Calculated properties

* GaAlNAs [#156]: DFT-PBEsol (remark: doubtful: differences from other cells or methods may come from unequal k-meshes, smearings or other settings; without LO-TO splitting) maximum zone-center phonon frequency (no LO-TO splitting) 530 cm-1
* LiMg [P-6m2], +1.5% biaxial strain in the (10-10) plane, other dimensions held: MEAM (force field) (remark: without LO-TO splitting) maximum zone-center phonon frequency (no LO-TO splitting) 216 cm-1
* GeGa₂S₄ [#119]: MACE-MPA-0 (machine-learned potential) (remark: without LO-TO splitting) maximum zone-center phonon frequency (no LO-TO splitting) 327 cm-1
* IrRuSi2 [Pmn21]: MACE-MPA-0 (machine-learned potential) (remark: without LO-TO splitting) maximum zone-center phonon frequency (no LO-TO splitting) 422 cm-1
* K₄PI [#166]: DFT (r2SCAN) (remark: without LO-TO splitting) maximum zone-center phonon frequency (no LO-TO splitting) 220 cm-1
* Ba₂FeTaO₆ [#123]: PET-OMat-S (machine-learned potential) (remark: not the ground state; without LO-TO splitting) maximum zone-center phonon frequency (no LO-TO splitting) 689 cm-1
* SrLaScO₄ [#107], fixed SrLaAlO₄ cell: DFT-PBEsol (remark: without LO-TO splitting) maximum zone-center phonon frequency (no LO-TO splitting) 842 cm-1
* Al₃Ir [#194]: DFT (r2SCAN) (remark: without LO-TO splitting) maximum zone-center phonon frequency (no LO-TO splitting) 421 cm-1
* NaInFe4O8 [F-43m]: MACE-MPA-0 (machine-learned potential) (remark: not the ground state; without LO-TO splitting) maximum zone-center phonon frequency (no LO-TO splitting) 598 cm-1
* Na₃NbSe₄ [#217]: PET-OMat-S (machine-learned potential) (remark: without LO-TO splitting) maximum zone-center phonon frequency (no LO-TO splitting) 286 cm-1
* LaYAlScO6 [R3]: PW91 (remark: without LO-TO splitting) maximum zone-center phonon frequency (no LO-TO splitting) 592 cm-1
* WMoS₂Se₂ [#187], under 6 GPa: PBE+D3(BJ) (remark: without LO-TO splitting) maximum zone-center phonon frequency (no LO-TO splitting) 469 cm-1
* InGa3S4 [P3m1]: PET-MAD-S 1.6+D3(BJ) (machine-learned potential) (remark: without LO-TO splitting) maximum zone-center phonon frequency (no LO-TO splitting) 353 cm-1
* HgCdSTe [#160]: Stillinger-Weber (force field) (remark: without LO-TO splitting) maximum zone-center phonon frequency (no LO-TO splitting) 328 cm-1
* TiSi2C3 [I-4m2]: DFT-PBE (remark: without LO-TO splitting) maximum zone-center phonon frequency (no LO-TO splitting) 809 cm-1
* SnGeSi₄ [#156], uniaxial strain ε = +1.5% along [11̄00]: MACE-MPA-0 (machine-learned potential) (remark: without LO-TO splitting) maximum zone-center phonon frequency (no LO-TO splitting) 394 cm-1
* InAlBi₂ [#38]: DFT (r2SCAN) (remark: without LO-TO splitting) maximum zone-center phonon frequency (no LO-TO splitting) 169 cm-1
* β-InSe: PBE+D3 (remark: without LO-TO splitting) maximum zone-center phonon frequency (no LO-TO splitting) 224 cm-1 [measured: highest zone-centre phonon = 227 cm⁻¹ (micro-Raman at room temperature)]
* ZnSiN₂ [#156], under biaxial strain of +1.5% in the (0001) plane, other dimensions fixed: vdW-DF-cx (remark: without LO-TO splitting) maximum zone-center phonon frequency (no LO-TO splitting) 971 cm-1
* MgIr2Al [Fm-3m], on the lattice of MgIr2Si: DFT-PBEsol (remark: without LO-TO splitting) maximum zone-center phonon frequency (no LO-TO splitting) 389 cm-1
* Al2NP [R3m], -1% uniaxial strain along [1-100]: DFT-PBEsol (remark: without LO-TO splitting) maximum zone-center phonon frequency (no LO-TO splitting) 640 cm-1
* ThRu₂Ge₂ [#139]: SevenNet-0 (machine-learned potential) (remark: without LO-TO splitting) maximum zone-center phonon frequency (no LO-TO splitting) 214 cm-1
* Ta₃Al₅ [#123]: DFT-PBE (remark: without LO-TO splitting) maximum zone-center phonon frequency (no LO-TO splitting) 314 cm-1
* MgCdPI [P3m1], +1% biaxial strain in the (0001) plane: PET-OMAD-S+D3(BJ) (machine-learned potential) (remark: without LO-TO splitting) maximum zone-center phonon frequency (no LO-TO splitting) 382 cm-1
* GeSSe, ultrathin sheet, uniaxial strain ε_yy = +1.2%, y in-plane and ⊥ shortest lattice vector: DFT-PBE (remark: without LO-TO splitting) maximum zone-center phonon frequency (no LO-TO splitting) 353 cm-1
* FeCoPt₂ [#225]: DFT-PBEsol (remark: not the ground state; without LO-TO splitting) maximum zone-center phonon frequency (no LO-TO splitting) 209 cm-1
* SrSnO₃ [#74], (001)-plane biaxial strain: -4.5%: rigid-ion Morse (force field) (remark: without LO-TO splitting) maximum zone-center phonon frequency (no LO-TO splitting) 932 cm-1
* Mg₃Zn₂O₅ [#139]: DFT-PBEsol (remark: without LO-TO splitting) maximum zone-center phonon frequency (no LO-TO splitting) 608 cm-1
* HfTaSe4, sheet, -1.5% biaxial strain in its plane: PET-OMat-S (machine-learned potential) (remark: without LO-TO splitting) maximum zone-center phonon frequency (no LO-TO splitting) 244 cm-1
* WTaCAl [#160]: DFT-PBE (remark: without LO-TO splitting) maximum zone-center phonon frequency (no LO-TO splitting) 693 cm-1
* NaSn₂AsBr₂ [#187]: SevenNet-l3i5 (machine-learned potential) (remark: without LO-TO splitting) maximum zone-center phonon frequency (no LO-TO splitting) 143 cm-1
* Fe3Ni4Hg [Pmmm]: PET-OMat-S (machine-learned potential) (remark: without LO-TO splitting) maximum zone-center phonon frequency (no LO-TO splitting) 267 cm-1